Calculated properties

Within PBEsol+D3, Hg substituting for Ga (site 2 of 3) in Ga3Al5As7Sb (Cm) (1 in 6) is found to have a calculated largest energy gap near the Fermi level of 0.648 eV and a calculated E_gap (HOMO-LUMO) of 0.000 eV.
LuPO₄ (lutetium phosphate) (I4₁/a) was studied in r2SCAN+D3(BJ), where its calculated largest energy gap near the Fermi level equals 6.554 eV and its calculated E_gap (HOMO-LUMO) equals 6.554 eV. Measurements on LuPO4 (I41/amd) find an optical gap of 8.6 eV (host exciton creation energy).
Mg₃Cd₂Zn₃O₈ (P3m1) was studied in DFT-HSE06, where its calculated largest energy gap near the Fermi level equals 2.217 eV and its calculated E_gap (HOMO-LUMO) equals 2.217 eV.
Within DFT-HSE06, a neutral missing gallium atom (VGa) (site 1 of 6) in Ga₆AlN₇ (Cm) (cell size N_atoms = 28) (remark: doubtful: the moment doesn't fit the electron count, so bands are partly filled on this k-mesh) is found to have a calculated largest energy gap near the Fermi level of 1.375 eV, a calculated E_gap (HOMO-LUMO) of 0.000 eV, a total magnetization of the cell of 2 μB and a largest atomic spin magnetic moment of 0.662 μB.